## 2H-SiC (P6$_{3}$mc), under biaxial strain of +0.75% in the (0001) plane
PBEsol results
minimum optical phonon frequency ω$_{min}$ at the Γ point (imaginary modes negative): 252.6 cm⁻¹

## La2PbSnO6 (R-3)
PBEsol results
ΔH$_{f}$: -2.5 eV/atom

## LiNbO$_{3}$ (P4mm)
HSE06 results
computed bandgap: 3.2 eV
measured: LiNbO3 (trigonal, R3c): band gap = 4.2 eV (single crystal)

## PbSrRu$_{2}$O$_{6}$ (Imm2)
SevenNet-0 (machine-learned potential) results
average volume per atom: 13 Å³ per atom

## AlB$_{5}$N$_{6}$ (R32), under biaxial strain of -2% in the (0001) plane
PBE+D3(BJ) results
remark: doubtful
conduction-band effective mass: 1.04 mₑ

## ZrHfGe$_{2}$S$_{8}$ (Immm)
MACE-MPA-0 (machine-learned potential) results
average volume per atom: 21 Å³ per atom

## alpha-GeTe, +2.4% strain along the [0001] axis, no transverse cell relaxation
RPBE results
remark: without LO-TO splitting
top zone-centre optical mode: 155 cm⁻¹
measured: unstrained GeTe (rhombohedral ferroelectric, R3m): highest zone-centre phonon = 127 cm⁻¹ (Raman scattering)

## Hf$_{2}$TiNiSi$_{4}$ (Pm)
MACE-MPA-0 (machine-learned potential) results
G$_{VRH}$: 54.30 GPa
polycrystalline Young's modulus (Hill): 144.8 GPa
Poisson's ratio from the Hill-averaged bulk and shear moduli: 0.333
polycrystalline longitudinal sound velocity: 5.259 km s⁻¹
transverse elastic wave velocity in the polycrystal: 2.629 km s⁻¹
θ$_{D}$^el: 354.3 K

## chalcopyrite CuInSe2 (I-42d), -1% biaxial strain in the (001) plane
PET-OMat-S+D3(BJ) (machine-learned potential) results
strain-induced change in total energy: 0.785 meV atom⁻¹
⟨σ$_{∥}$⟩ (tension positive): -0.535 GPa

## SiO2 (P1), -3.6% biaxial strain in the (001) plane
PBEsol results
conduction-band effective mass: 0.57 mₑ
measured: SiO2 (amorphous): electron mass = 0.5 m_e (film, tunnelling effective mass, thermally grown thin oxide, Fowler-Nordheim tunnelling)

## LaScAl$_{2}$O$_{6}$ (I-42m)
MACE-MPA-0 (machine-learned potential) results
average volume per atom: 10 Å³ per atom

## Ti$_{3}$Co$_{3}$PbSi$_{2}$ (P-62m)
optB86b-vdW results
average volume per atom: 14 Å³ per atom

## PbC$_{11}$ (P-6m2)
PET-OMat-S (machine-learned potential) results
remark: doubtful: it includes the strain energy of another functional's geometry
ΔH$_{f}$: 2.3 eV/atom

## ScAgS$_{2}$ (R3m)
PBEsol results
unit-cell edge length a: 3.702 Å
lattice constant c: 20.28 Å
ρ: 4.490 g cm⁻³
nearest-neighbor distance averaged over all atoms: 2.481 Å

## In3Al2P2Sb3 (Imm2)
PET-OMat-S (machine-learned potential) results
ΔH$_{f}$: -0.2 eV/atom

## BiSb$_{3}$S$_{6}$, 2D sheet
HSE06 results
remark: doubtful: the cells may differ in a second way, such as a distortion that only some of them made, so their differences needn't come from the stated change
computed lowest direct bandgap: 2.276 eV

## Pt$_{3}$PdGeSi$_{3}$ (Pm), with the lattice vectors of Pt$_{3}$NiGeSi$_{3}$
PBE results
density of states within about 0.2 eV of the Fermi energy: 0.251 states/eV per atom

## ZrGeO$_{4}$ (I-4m2)
rigid-ion Morse (force field) results
remark: doubtful: it relaxed to a cell whose proportions differ from the given one's by over 8%
c$_{44}$: 60.74 GPa
Poisson's ratio from the Hill-averaged bulk and shear moduli: 0.331
polycrystalline longitudinal sound velocity: 7.997 km s⁻¹
transverse elastic wave velocity in the polycrystal: 4.020 km s⁻¹
θ$_{D}$^el: 581.1 K

## TiRu2Ag (P4/mmm)
WC results
computed bandgap: 0.0 eV

## Bi2FeAlO6 (R3), -1.5% uniaxial strain along [0001]
HSEsol results
remark: not the ground state
computed bandgap: 3.1 eV

## SnSi$_{2}$O$_{6}$ (C222)
PBEsol results
ΔH$_{f}$: -2.3 eV/atom

## B1 HfN
LDA results
density of states within about 0.2 eV of the Fermi energy: 0.293 states/eV per atom
average electron speed at the Fermi level: 11.24 10⁵ m/s
G$_{VRH}$: 180.7 GPa
polycrystalline Young's modulus (Hill): 454.0 GPa
c$_{11}$: 697.0 GPa
c$_{12}$: 117.1 GPa
measured: shear modulus = 202 GPa (cubic), Young's modulus = 464 GPa (NaCl type), C11 = 679 GPa (295 K, neutron scattering), C12 = 119 GPa (295 K, neutron scattering)

## L10 FePd
WC results
density of states within about 0.2 eV of the Fermi energy: 0.647 states/eV per atom
average electron speed at the Fermi level: 4.900 10⁵ m/s
spin polarisation near the Fermi level: -60.74 %
largest local spin magnetic moment μ$_{spin}$: 2.935 Bohr magnetons
measured: ordered moment = 3.01 μB (for Fe, extrapolated from room temperature to 0 K, by neutron diffraction)

## VTaC$_{2}$ (P-6m2)
rSCAN results
density of states within about 0.2 eV of the Fermi energy: 0.548 states/eV per atom
average electron speed at the Fermi level: 4.623 10⁵ m/s

## SnPtSe$_{4}$, 2D sheet
LDA results
computed lowest direct bandgap: 1.190 eV

## ordered Si$_{0.5}$Ge$_{0.5}$ (P3m1)
SevenNet-0 (machine-learned potential) results
average volume per atom: 22 Å³ per atom

## TlAlPAs (P3m1)
PBEsol results
ΔH$_{f}$: -0.1 eV/atom

## Ge$_{2}$SbBiTe$_{5}$ (P3m1)
GW (G0W0 from PBE) results
computed lowest direct bandgap: 0.554 eV

## Zn$_{3}$HgSSe$_{2}$Te (Pm)
PBE results
average volume per atom: 26 Å³ per atom

## Ti$_{3}$V$_{2}$Si$_{3}$ (P6$_{3}$/mcm)
PW91 results
computed bandgap: 0.0 eV

## cubic perovskite CsCdF₃ (Pm-3m, #221), +3.6% [001] uniaxial strain
r2SCAN results
strain-induced change in total energy: 5.783 meV atom⁻¹
uniaxial stress (tension positive): 2.974 GPa

## K$_{3}$SbS$_{4}$ (I-43m)
AM05 results
conduction-band effective mass: 0.55 mₑ